First-principles data

When Ge2 Nb1 Si2 Ti3 (Pmm2, orthorhombic) (under biaxial strain of +0.8% in the (001) plane) is calculated with PBEsol, the density of states within about 0.2 eV of the Fermi energy is 0.508 states/eV per atom, the strain energy per atom is 1.607 meV per atom and the mean in-plane stress σ∥ (positive = tensile) is 2.355 GPa.
We ran r²SCAN on Si4 Sr1 Zn4 Zr1 (P4mm, tetragonal) (remark: doubtful) and found that its density of states within about 0.2 eV of the Fermi energy is 0.280 states/eV per atom.
When ordered Zr0.6Hf0.4O2 (I4/mmm, tetragonal) (pressurized to 1.5 GPa) is calculated with PBE, the mean atomic volume is 11 Å^3/atom.
When a sheet of S1 Se1 Sn1 is calculated with PBEsol (remark: doubtful), the EA is 5.4 eV.
When As1 Ga4 N1 P2 (Amm2, orthorhombic) (pressurized to 8 GPa) is calculated with PBE, the density of states within about 0.2 eV of the Fermi energy is 0.082 states/eV per atom.
When O6 Sc2 Si1 Zn1 (P21/c, monoclinic) (+1.5% shear deformation between [100] and [010]) is calculated with PBEsol, the strain energy per atom is 0.560 meV per atom and the shear stress σs is 1.259 GPa.
We ran PBEsol on a sheet of PbBr2 and found that its E_vac − E_VBM is 6.9 eV.
We ran PET-OMAD-S (machine-learned potential) on LiInSn (P63/mmc) and found that its stiffness matrix element C11 is 46.19 GPa, its stiffness matrix element C12 is 58.84 GPa, its stiffness matrix element C13 is 19.32 GPa, its stiffness matrix element C33 is 77.45 GPa and its stiffness matrix element C44 is 9.23 GPa.
We ran PET-MAD-S 1.6 (machine-learned potential) on Hf3Nb2C5 (I4/mmm) and found that its stiffness matrix element C44 is 142.4 GPa, its Poisson's ratio (Voigt–Reuss–Hill average) is 0.208, its polycrystalline P-wave velocity is 6.644 km/s, its polycrystalline shear wave velocity is 4.036 km/s and its Debye temperature from elastic wave velocities is 581.6 K.
We ran MACE-MPA-0 (machine-learned potential) on Ga5Al2SbAs6 (R3m) (at 4 GPa) and found that its mean atomic volume is 23 Å^3/atom.
We ran PBEsol on Cd4 S6 Si1 (Cc, monoclinic) and found that its mean atomic volume is 23 Å^3/atom. In experiments on it, the volume is 22.78 Å³/atom (diffraction).
When HfSnO4 (Cmmm) is calculated with AM05, the mean atomic volume is 13 Å^3/atom.
When Ce2 Hf1 O6 (P-3m1, trigonal) is calculated with PBE, the computed lowest direct bandgap is 1.944 eV.
When Cd2AsI (R3m) is calculated with LDA (remark: without LO-TO splitting), the highest Γ-point phonon frequency is 223 cm^-1.
We ran PBE on a sheet of Ga1 In1 Se1 Te2 (remark: doubtful: the cell's symmetry or starting geometry may have kept it from a lower structure) and found that its computed band-gap energy is 0.0 eV.
When Cl1 O3 Rb1 (R3m, rhombohedral) (lattice parameters set to RbO3Br values) is calculated with GLLB-SC, the computed band-gap energy is 8.2 eV.
When ordered CuAl0.5Ga0.5O2 (P-3m1, trigonal) is calculated with SevenNet-0 (machine-learned potential), the ΔEf is -1.7 eV/atom.
When ordered CdSe0.5Te0.5 (P3m1, trigonal) (under biaxial strain of +2.25% in the (0001) plane) is calculated with LAK, the mean atomic volume is 35 Å^3/atom.
We ran PBE on Hf1 O6 Sn1 Sr2 (Fm-3m, cubic) and found that its mean atomic volume is 14 Å^3/atom.
We ran LDA on Cu3AsSe4 (I-42m) (at 6 GPa) and found that its unit-cell parameter a is 5.371 Å, its length of lattice vector c is 10.61 Å, its ρ is 6.309 g cm⁻³, its mean distance to the closest neighbouring atom is 2.301 Å, its shortest center-to-vertex distance in the As coordination polyhedron is 2.399 Å and its longest center-to-vertex distance in the As coordination polyhedron is 2.399 Å. In the lab, Cu3AsSe4 (I-42m) at ambient pressure shows a = 5.57, c = 10.957 Å (298 K) and a density of 5.61 g/cm³.
When As1 Ba1 Cu2 P1 (I4mm, tetragonal) is calculated with SevenNet-0 (machine-learned potential) (remark: doubtful: it relaxed to a cell whose proportions differ from the given one's by over 8%), the ΔEf is -0.6 eV/atom.
We ran PBEsol on C1 Ni8 O1 (P4/mmm, tetragonal) (spin-polarized, FM) and found that its density of states within about 0.2 eV of the Fermi energy is 1.341 states/eV per atom, its electron spin polarization in an energy window around EF is -41.39 % and its largest on-site spin moment is 0.642 Bohr magnetons.
We ran MACE-MPA-0 (machine-learned potential) on GeSi5N8 (Pm) and found that its mean atomic volume is 11 Å^3/atom.
When zircon-type scandium phosphate (under biaxial strain of +1% in the (001) plane, other dimensions fixed) is calculated with PBEsol, the low-frequency dielectric constant is 12.